PET-OMat-S (machine-learned potential) predicts that Ti2GeSi3 (space group P2/c) (-1% biaxial strain in the (001) plane) has a volume of 14.4 Å³/atom. DFT-PBE gives ordered In0.5Ga0.5P (space group No. 156) (+3% equibiaxial strain in (0001)) a volume of 24.8 Å³/atom. DFT-PBE gives B2 ScMg (space group No. 221) a volume of 23.3 Å³/atom. vdW-DF-C09 gives InF3 (space group R-3c) (started as R32) a volume of 14.1 Å³/atom. When it is measured, the volume is 15.19 Å³/atom (diffraction). DFT-PBE gives rock-salt KCl (space group Fm-3m) a volume of 32.4 Å³/atom. As measured, KCl (Fm-3m) has a volume of 31.08 Å³/atom (298 K, diffraction). MACE-MPA-0 (machine-learned potential) gives L12 Ag3Au (space group No. 221) a volume of 18.0 Å³/atom. SevenNet-0 (machine-learned potential) gives ZnAg2Li4Ge (space group No. 160) a volume of 15.8 Å³/atom. SevenNet-0 (machine-learned potential) predicts that AlGaO3 (space group No. 161) has a volume of 9.4 Å³/atom. MEAM (force field) predicts that L10 FePd (space group P4/mmm) (at 7.5 GPa) has a volume of 13.1 Å³/atom. PBE+D4 predicts that rocksalt caesium bromide (space group No. 225) (-3% equibiaxial strain in (001)) has a volume of 46.1 Å³/atom. MS2 predicts that ordered Cd0.5Zn0.5Te (space group No. 115) (uniaxial strain ε = -0.8% along [001]) has a volume of 30.8 Å³/atom. DFT-PBEsol gives CuAu-ordered GaP0.5As0.5 a volume of 21.3 Å³/atom. MACE-MPA-0+D3(BJ) (machine-learned potential) predicts that ordered SnS1.25Se0.75 (space group No. 6) (Pm configuration, 33% heteroatomic pairs) has a volume of 23.8 Å³/atom. DFT-PBEsol predicts that Cu2GaAlO4 (space group P-3m1) has a volume of 10.4 Å³/atom. LAK gives ordered InP0.25As0.75 (space group No. 160) a volume of 29.1 Å³/atom. DFT-PBEsol predicts that ordered Ge0.125Si0.875 (space group No. 25) (1 GPa) has a volume of 20.1 Å³/atom. MACE-MPA-0 (machine-learned potential) gives Pt7NiGe3Si5 (space group Pm) (-2.4% biaxial strain in the (001) plane) a volume of 15.1 Å³/atom. DFT-PBE gives Si8C7Ge (space group Pm) a volume of 11.6 Å³/atom. SevenNet-l3i5 (machine-learned potential) gives SrAl2PbO6 (space group P4/mmm) a volume of 11.2 Å³/atom. DFT-PBE predicts that ZrSiC2 (space group No. 186) has a volume of 13.4 Å³/atom. PET-OMAD-S (machine-learned potential) gives CdSnAs2 (cadmium tin diarsenide) (space group No. 160) a volume of 28.2 Å³/atom. optB88-vdW predicts that alpha-tungsten silicide (uniaxial strain ε = -0.75% along [100]) has a volume of 13.7 Å³/atom. In experiments on unstrained WSi2 (I4/mmm), the volume is 13.48 Å³/atom (diffraction). MACE-MPA-0 (machine-learned potential) predicts that ordered Ga0.5Al0.5As (space group No. 156) has a volume of 23.6 Å³/atom. r2SCAN+D3(BJ) predicts that AlBN2 (space group No. 44) (uniaxial strain ε = +0.8% along [010]) has a volume of 9.6 Å³/atom. DFT-PBEsol gives Ga5N2As3 (space group No. 5) (-1% equibiaxial strain in (100)) a volume of 17.1 Å³/atom. PET-OMAD-S (machine-learned potential) predicts that ordered TiS1.75Se0.25 (space group No. 160) has a volume of 18.8 Å³/atom. WC predicts that wurtzite aluminium antimonide (initial structure: wurtzite) has a volume of 29.1 Å³/atom. Experimentally, AlSb (F-43m) has a volume of 28.86 Å³/atom (diffraction). DFT-r2SCAN gives LaYSc2O6 (space group P4/mmm) a volume of 13.0 Å³/atom. PBE+D3(BJ) gives Pt4S3Se5 (space group P3m1) a volume of 18.7 Å³/atom. DFT-PBE predicts that Mn3Ru3AsP2 (space group P-62m) has a volume of 13.9 Å³/atom. revPBE+D3 gives Zn2SSe (space group P-4m2) a volume of 20.8 Å³/atom. PET-OMAD-S (machine-learned potential) gives defect chalcopyrite ZnGa2Se4 (space group I-4) a volume of 23.5 Å³/atom.